{"formula": "monoclinic InSe", "case": "ultrathin sheet, N = 3 layers", "xc": "PBE+D3(BJ)", "E_vac − E_CBM [eV]": 4.09, "experimental value": "InSe (layered, R3m): electron affinity 4.45 eV (few layers)"}
{"formula": "ZnSiN2", "sg": "R3m, rhombohedral", "case": "(11-20) facet, 4.6 Å slab", "xc": "GGA-PBEsol", "E_vac − E_CBM [eV]": 4.54}
{"formula": "ZnBeSe2", "sg": "I-42d, tetragonal", "case": "(110) facet, 3.9 Å slab", "xc": "PBEsol+D3(BJ)", "E_vac − E_CBM [eV]": 2.83}
{"formula": "wurtzite AlP", "sg": "P6_3mc, hexagonal", "case": "(10-10) facet, 16.7 Å slab", "xc": "MS2", "E_vac − E_CBM [eV]": 3.72}
{"formula": "2H-SiC", "sg": "P6_3mc, hexagonal", "case": "(10-10) facet, H-terminated 8.0 Å slab", "xc": "GGA-PBE", "E_vac − E_CBM [eV]": 1.99}
{"formula": "Si3GeSn2", "sg": "Imm2, orthorhombic", "case": "(100) facet, H-terminated 6.2 Å slab", "xc": "HSE06@PBE", "E_vac − E_CBM [eV]": 3.28}
{"formula": "ordered Hf0.5Ti0.5O2", "sg": "P2/c, monoclinic", "case": "(001) facet, 10.2 Å slab", "xc": "GGA-PBE", "E_vac − E_CBM [eV]": 3.80}
{"formula": "ZnMg2O3", "sg": "P-3m1, trigonal", "case": "(11-20) facet, 7.5 Å slab", "xc": "HSE06 hybrid DFT", "E_vac − E_CBM [eV]": 2.76}
{"formula": "In3PAsSb", "sg": "Imm2, orthorhombic", "case": "(100) facet, 8.7 Å slab", "xc": "GGA-PBEsol", "E_vac − E_CBM [eV]": 4.06}
{"formula": "CuPt-type In0.5Ga0.5P", "case": "(11-20) facet, 4.0 Å slab", "xc": "HSE06@PBE", "E_vac − E_CBM [eV]": 3.40}
{"formula": "α-quartz SiO2", "sg": "P3121", "case": "(10-10) surface, 11.6 Å film", "xc": "r2SCAN meta-GGA", "E_vac − E_CBM [eV]": 4.41, "experimental value": "SiO2 (phase not stated): electron affinity 0.9 eV"}
{"formula": "Ga4TeSeS2", "case": "neutral S-site vacancy (site 1 of 2) in a sheet, 32-atom simulation cell", "xc": "HSE06 hybrid DFT", "remark": "doubtful", "E_vac − E_CBM [eV]": 4.37}
{"formula": "ordered GeS0.5Te0.5", "sg": "Cm, monoclinic", "case": "(010) facet, 13.9 Å slab", "xc": "GGA-PBEsol", "E_vac − E_CBM [eV]": 4.13}
{"formula": "2H-ZnS", "case": "(11-20) facet, 11.3 Å slab", "xc": "GGA-PBEsol", "E_vac − E_CBM [eV]": 3.57, "experimental value": "ZnS (phase not stated): electron affinity 3.9 eV (300 K)"}
{"formula": "Pb3Se2Te", "sg": "Immm", "case": "(001) surface, 13.2 Å film", "xc": "DFT-LDA", "E_vac − E_CBM [eV]": 4.08}
{"formula": "ordered In0.5Ga0.5Sb", "sg": "P3m1, trigonal", "case": "(11-20) facet, 8.9 Å slab", "xc": "GGA-PBEsol", "E_vac − E_CBM [eV]": 3.87}